{"compound": "delafossite silver ferrite", "space_group": "R3̄m, no. 166", "method": "r²SCAN+U", "maximum on-site magnetic moment [μ_B]": 4.01, "magnetization [T]": 0.00, "magnetic energy difference ΔE = E_other − EFM (lowest-energy other order) [meV per magnetic atom]": -11.6}
{"compound": "V6FeSn", "space_group": "Pm-3", "method": "DFT (r2SCAN)", "maximum on-site magnetic moment [μ_B]": 2.28, "magnetization [T]": 0.00, "modulus of the electron spin polarization P(EF) [%]": 0.00, "magnetic energy difference ΔE = E_other − EFM (lowest-energy other order) [meV per magnetic atom]": -6}
{"compound": "Cu3WO5", "space_group": "P21/m", "method": "r²SCAN+U", "maximum on-site magnetic moment [μ_B]": 0.56, "magnetization [T]": 0.00, "magnetic energy difference ΔE = E_other − EFM (lowest-energy other order) [meV per magnetic atom]": -28}
{"compound": "Na₄Cu₂NiF₁₀", "space_group": "P1̄, no. 2", "method": "DFT (r2SCAN)", "maximum on-site magnetic moment [μ_B]": 1.67, "magnetization [T]": 0.00, "magnetic energy difference ΔE = E_other − EFM (lowest-energy other order) [meV per magnetic atom]": -29}
{"compound": "Fe₃Co₄Si", "space_group": "P4/mbm, no. 127", "method": "DFT (r2SCAN)", "maximum on-site magnetic moment [μ_B]": 3.12, "magnetization [T]": 2.02, "modulus of the electron spin polarization P(EF) [%]": 4, "magnetic energy difference ΔE = E_other − EFM (lowest-energy other order) [meV per magnetic atom]": 174.9}
{"compound": "MgNiMnO₄", "space_group": "Cmmm, no. 65", "method": "r²SCAN+U", "maximum on-site magnetic moment [μ_B]": 2.66, "magnetization [T]": 0.00, "magnetic energy difference ΔE = E_other − EFM (lowest-energy other order) [meV per magnetic atom]": -25.3}
{"compound": "Sm₅Co₇BH₉", "space_group": "P4/nmm, no. 129", "method": "revTPSS", "remark": "4f moments left out; the magnetic order is undecided", "maximum on-site magnetic moment [μ_B]": 1.85, "magnetization [T]": 0.45, "modulus of the electron spin polarization P(EF) [%]": 39}
{"compound": "Ta₂FeB₂", "space_group": "P4/mbm, no. 127", "method": "DFT (r2SCAN)", "maximum on-site magnetic moment [μ_B]": 2.19, "magnetization [T]": 0.00, "modulus of the electron spin polarization P(EF) [%]": 0.00, "magnetic energy difference ΔE = E_other − EFM (lowest-energy other order) [meV per magnetic atom]": -52}
{"compound": "Y₃Ni₆N", "space_group": "C2/m, no. 12", "method": "DFT (r2SCAN)", "remark": "the magnetic order is undecided", "maximum on-site magnetic moment [μ_B]": 0.51, "magnetization [T]": 0.15, "modulus of the electron spin polarization P(EF) [%]": 38, "magnetic energy difference ΔE = E_other − EFM (lowest-energy other order) [meV per magnetic atom]": 0.0}
{"compound": "MgFe2Ir4Al", "space_group": "P4mm", "method": "DFT (r2SCAN)", "maximum on-site magnetic moment [μ_B]": 3.40, "magnetization [T]": 0.00, "modulus of the electron spin polarization P(EF) [%]": 0.00, "magnetic energy difference ΔE = E_other − EFM (lowest-energy other order) [meV per magnetic atom]": -33}
{"compound": "NiCoMnMo₄B₇N₇S₈Cl₆", "space_group": "P3̄, no. 147", "method": "r²SCAN+rVV10", "remark": "the magnetic order is undecided", "maximum on-site magnetic moment [μ_B]": 4.48, "magnetization [T]": 0.00, "magnetic energy difference ΔE = E_other − EFM (lowest-energy other order) [meV per magnetic atom]": -3}
{"compound": "NiNb₂N₄", "space_group": "P1, no. 1", "method": "DFT (r2SCAN)", "maximum on-site magnetic moment [μ_B]": 1.38, "magnetization [T]": 0.00, "magnetic energy difference ΔE = E_other − EFM (lowest-energy other order) [meV per magnetic atom]": -165}
{"compound": "La2TbTiO6", "space_group": "P21/c", "method": "r²SCAN+U", "remark": "4f moments left out; the magnetic order is undecided", "maximum on-site magnetic moment [μ_B]": 0.68, "magnetization [T]": 0.08, "magnetic energy difference ΔE = E_other − EFM (lowest-energy other order) [meV per magnetic atom]": 0.0}
{"compound": "Sc4FeSi", "space_group": "I422", "method": "DFT (r2SCAN)", "maximum on-site magnetic moment [μ_B]": 2.27, "magnetization [T]": 0.03, "modulus of the electron spin polarization P(EF) [%]": 38, "magnetic energy difference ΔE = E_other − EFM (lowest-energy other order) [meV per magnetic atom]": 34}
{"compound": "Fe₂₁Ga₉O₄₀", "space_group": "C2, no. 5", "method": "r²SCAN+U", "remark": "the magnetic order is undecided", "maximum on-site magnetic moment [μ_B]": 4.00, "magnetization [T]": 1.33, "magnetic energy difference ΔE = E_other − EFM (lowest-energy other order) [meV per magnetic atom]": -29, "measured": "Ga0.9Fe2.1O4 (Fd-3m): saturation moment per atom 0.4371 μB (nanostructure, 4.2 K, magnetometry extrapolated to infinite field)"}
{"compound": "CuMoO₃", "space_group": "P1̄, no. 2", "method": "DFT (r2SCAN)", "maximum on-site magnetic moment [μ_B]": 0.48, "magnetization [T]": 0.00, "magnetic energy difference ΔE = E_other − EFM (lowest-energy other order) [meV per magnetic atom]": -14}